HSE06+D3(BJ) run on O1-NiO2 (P-3m1) finished: computed largest eigenvalue gap in the neighborhood of the Fermi level = 2.446 eV, computed E_LUMO − E_HOMO = 2.446 eV
PBEsol0 run on GaAl5As5Sb (Pm) finished: computed largest eigenvalue gap in the neighborhood of the Fermi level = 2.119 eV, computed E_LUMO − E_HOMO = 2.119 eV
r²SCAN+SOC run on Ta2O5 (Pmmn), V substituting for Ta, 25% V finished: computed largest eigenvalue gap in the neighborhood of the Fermi level = 1.794 eV, computed E_LUMO − E_HOMO = 1.794 eV; vs experimental value: undoped Ta2O5 (phase not stated): band gap 4.0 eV (approximate)
r2SCAN run on WAlO4 (C2/m) finished: computed largest eigenvalue gap in the neighborhood of the Fermi level = 1.409 eV, computed E_LUMO − E_HOMO = 1.409 eV
PBE0 run on YAgPd6O8 (Pm-3), N_O defect, substituted fraction x = 1/16 finished: computed largest eigenvalue gap in the neighborhood of the Fermi level = 1.233 eV, computed E_LUMO − E_HOMO = 1.233 eV, maximum atom-resolved spin moment = 0.541 Bohr magnetons
GW (G0W0 from r²SCAN) run on LiTlSe2 (I-42d), Ga substituting for Tl, 1 in 8 finished: computed largest eigenvalue gap in the neighborhood of the Fermi level = 1.912 eV, computed E_LUMO − E_HOMO = 1.912 eV
rev-vdW-DF2 run on Ga2Si2O7 (C2/m) finished: computed largest eigenvalue gap in the neighborhood of the Fermi level = 3.667 eV, computed E_LUMO − E_HOMO = 3.667 eV
HSE06 run on Sc7AlN8 (R-3m) finished: computed largest eigenvalue gap in the neighborhood of the Fermi level = 1.024 eV, computed E_LUMO − E_HOMO = 1.024 eV
mTASK run on KNbO3 (Amm2) finished: computed largest eigenvalue gap in the neighborhood of the Fermi level = 3.115 eV, computed E_LUMO − E_HOMO = 3.115 eV
HSE06 run on SrCaPI (R3m) finished: computed largest eigenvalue gap in the neighborhood of the Fermi level = 2.417 eV, computed E_LUMO − E_HOMO = 2.417 eV
HSE06 run on Ga3NPAs (P3m1), neutral Vac_As defect (site 1 of 2), 36 atoms per supercell finished: computed largest eigenvalue gap in the neighborhood of the Fermi level = 0.274 eV, computed E_LUMO − E_HOMO = 0.274 eV, maximum atom-resolved spin moment = 0.207 Bohr magnetons
r²SCAN0 run on HCuOF (P2_1/c) finished: computed largest eigenvalue gap in the neighborhood of the Fermi level = 5.822 eV, computed E_LUMO − E_HOMO = 5.822 eV, maximum atom-resolved spin moment = 0.809 Bohr magnetons
DD-RSH-CAM run on AlVO4 (P2/c), Mg_Al defect, substituted fraction x = 1/4 finished: computed largest eigenvalue gap in the neighborhood of the Fermi level = 2.644 eV, computed E_LUMO − E_HOMO = 2.644 eV, cell spin magnetic moment = 1 Bohr magnetons, maximum atom-resolved spin moment = 0.491 Bohr magnetons
LDA run on TiCl2 (Fmm2) finished: computed largest eigenvalue gap in the neighborhood of the Fermi level = 0.773 eV, computed E_LUMO − E_HOMO = 0.773 eV
HSE06 run on Cd5ZnS3Se3 (R3), Bi_Se defect (site 3 of 3), substituted fraction x = 1/12 (remark: doubtful) finished: computed largest eigenvalue gap in the neighborhood of the Fermi level = 0.518 eV, computed E_LUMO − E_HOMO = 0.518 eV
mBJ run on AgNCO (Cmcm) finished: computed largest eigenvalue gap in the neighborhood of the Fermi level = 2.997 eV, computed E_LUMO − E_HOMO = 2.997 eV; vs experimental value: optical gap 4.0 eV (optical)
HSE06 run on BeAl2SiN4 (I-42m), Pb substituting for Al, 1 in 16 finished: computed largest eigenvalue gap in the neighborhood of the Fermi level = 3.059 eV, computed E_LUMO − E_HOMO = 1.138 eV, cell spin magnetic moment = 1 Bohr magnetons, maximum atom-resolved spin moment = 0.156 Bohr magnetons
LDA run on K2IrF6 (P-3m1), neutral H_i defect, 27 atoms per supercell finished: computed largest eigenvalue gap in the neighborhood of the Fermi level = 2.048 eV, computed E_LUMO − E_HOMO = 0.000 eV
BLYP+D3 run on CaZnSi2N4 (I-4), neutral Vac_Si defect (site 1 of 2), 40 atoms per supercell finished: computed largest eigenvalue gap in the neighborhood of the Fermi level = 2.049 eV, computed E_LUMO − E_HOMO = 2.049 eV
revM06 run on chalcopyrite CuAlS2, Au_Al defect, substituted fraction x = 1/8 finished: computed largest eigenvalue gap in the neighborhood of the Fermi level = 2.806 eV, computed E_LUMO − E_HOMO = 0.000 eV, maximum atom-resolved spin moment = 0.000 Bohr magnetons; vs experimental value: undoped CuAlS2 (chalcopyrite, I-42d): band gap 3.49 eV (300 K, direct, electroreflectance)
rVV10 run on ScSb3S6 (P21/m) finished: computed largest eigenvalue gap in the neighborhood of the Fermi level = 0.655 eV, computed E_LUMO − E_HOMO = 0.655 eV
r²SCAN+rVV10 run on SnGe2As4 (P-42m) finished: computed largest eigenvalue gap in the neighborhood of the Fermi level = 0.240 eV, computed E_LUMO − E_HOMO = 0.240 eV
r2SCAN run on Co3C2Se2O10 (C2/m), Ir_Co defect (site 1 of 2), substituted fraction x = 1/6 finished: computed largest eigenvalue gap in the neighborhood of the Fermi level = 1.032 eV, computed E_LUMO − E_HOMO = 0.000 eV
M06-HF run on CdHgS2 (I-42d), Zn_Cd defect, substituted fraction x = 1/8 finished: computed largest eigenvalue gap in the neighborhood of the Fermi level = 5.791 eV, computed E_LUMO − E_HOMO = 5.791 eV